Calculated properties

## Ba2Bi2O2S3 (space group C2/m)
DD-r2SCANH results
theoretical VBM–CBM gap: 2.60 eV

## WGe2 (space group I4/mmm), +1% uniaxial strain along [110], other dimensions held
optB88-vdW results
theoretical VBM–CBM gap: 0.00 eV

## Ti<sub>2</sub>RuSi<sub>2</sub> (space group Immm, No. 71), ε<sub>biax</sub> = -0.8% in the (001) plane
DFT-r2SCAN results
theoretical VBM–CBM gap: 0.00 eV

## MgPtIn (space group I4mm, No. 107)
DFT-r2SCAN results
theoretical VBM–CBM gap: 0.00 eV

## BC8 Si, at 4.5 GPa
MS0 results
theoretical VBM–CBM gap: 0.00 eV
experiment: Si (Ia-3) at ambient pressure: band gap = 0.03 eV (far-infrared transmission)

## Sc4AlGa3 (space group Cm), at 10 GPa
DFT-HSE06 results
theoretical VBM–CBM gap: 0.00 eV

## hexagonal Ni<sub>2</sub>P
DFT-r2SCAN results
theoretical VBM–CBM gap: 0.00 eV
experiment: band gap = 0 eV (metallic, no gap)

## Cd<sub>2</sub>BN<sub>2</sub>Cl (space group C2/c, No. 15)
r2SCAN-L results
theoretical VBM–CBM gap: 1.54 eV

## Zr<sub>2</sub>Cu<sub>3</sub>In<sub>2</sub> (space group R-3m, No. 166), at the lattice parameters of Zr<sub>2</sub>Ir<sub>3</sub>In<sub>2</sub>
DFT (LDA) results
theoretical VBM–CBM gap: 0.00 eV

## cristobalite-like GeSe<sub>2</sub> (space group I-42d, No. 122)
DFT-r2SCAN results
theoretical VBM–CBM gap: 1.98 eV
experiment: GeSe2 (amorphous): optical gap = 2.2 eV (optical absorption)

## In<sub>2</sub>Ga<sub>3</sub>P<sub>2</sub>As<sub>3</sub> (space group R3m, No. 160)
HISS+SOC results
theoretical VBM–CBM gap: 1.11 eV

## B3 MgO
DFT-HSE06 results
theoretical VBM–CBM gap: 5.19 eV
experiment: MgO (rock-salt, Fm-3m): band gap = 7.8 eV (approximate)

## In2O3 (space group P63/mmc), at 4 GPa
TPSS results
theoretical VBM–CBM gap: 0.80 eV
experiment: In2O3 (cubic, Ia-3) at ambient pressure: band gap = 2.8 eV

## KAgZn<sub>3</sub>O<sub>4</sub> (space group Cm, No. 8)
DD-r2SCANH results
theoretical VBM–CBM gap: 2.45 eV

## Ta4NbWC3 (space group P3m1)
HISS results
theoretical VBM–CBM gap: 0.00 eV

## InGa<sub>2</sub>B<sub>2</sub>As<sub>5</sub> (space group Imm2, No. 44)
HISS+SOC results
theoretical VBM–CBM gap: 1.23 eV

## moganite (SiO<sub>2</sub>)
DFT-HSE06 results
theoretical VBM–CBM gap: 7.77 eV
experiment: SiO2 (amorphous, fused silica): band gap = 9.0 eV (298 K)

## Cd2HgSe3 (space group P3m1)
sX-LDA results
theoretical VBM–CBM gap: 0.62 eV

## Hg<sub>5</sub>Se<sub>4</sub>Te (space group R3m, No. 160), uniaxial strain ∥ [0001]: +1.2%
DFT-PBEsol results
theoretical VBM–CBM gap: 0.00 eV

## SrGa<sub>2</sub>Ge<sub>2</sub>O<sub>8</sub> (space group P-3, No. 147)
DFT-HSE06 results
theoretical VBM–CBM gap: 4.90 eV

## TiSi (space group P21/m)
DFT-HSE06 results
theoretical VBM–CBM gap: 0.00 eV
experiment: TiSi (Pnma): band gap = 0 eV (metallic, no gap)

## In<sub>2</sub>AlGaSe<sub>6</sub> (space group P1, No. 1)
TPSS results
theoretical VBM–CBM gap: 1.23 eV

## zinc-blende HgS, uniaxial strain ∥ [001]: -0.5%
optPBE-vdW results
theoretical VBM–CBM gap: 0.00 eV
experiment: HgS (F-43m): optical gap = 0.54 eV (film, absorption edge from transmission and reflection)

## V5Ni (space group P2/m), +1% biaxial strain in the (001) plane
HISS results
theoretical VBM–CBM gap: 0.00 eV

## SrLaRu (space group Cmcm, No. 63)
DFT-r2SCAN results
theoretical VBM–CBM gap: 0.00 eV

## ZrRh<sub>5</sub> (space group P2/m, No. 10)
HSEsol results
theoretical VBM–CBM gap: 0.00 eV

## rock-salt AlN, ε<sub>biax</sub> = +1.2% in the (001) plane
GLLB-SC results
theoretical VBM–CBM gap: 7.40 eV
experiment: unstrained AlN (2H, P63mc): band gap = 6.2 eV (300 K)

## TlVF6 (space group R-3m), on the lattice of TlTaF6
DFT-HSE06 results
theoretical VBM–CBM gap: 4.23 eV

## KLi2P (space group R3m)
DFT-HSE06 results
theoretical VBM–CBM gap: 1.08 eV

## MoGe<sub>2</sub> (space group Fddd, No. 70)
PBEsol+DMFT results
theoretical VBM–CBM gap: 0.00 eV
experiment: MoGe2 (phase not stated): band gap = 0 eV (metallic, no gap)

## TiV4W (space group F-43m), +2% biaxial strain in the (001) plane
TM results
theoretical VBM–CBM gap: 0.00 eV

## TaVN<sub>2</sub> (space group Pmma, No. 51)
DFT-HSE06 results
theoretical VBM–CBM gap: 0.00 eV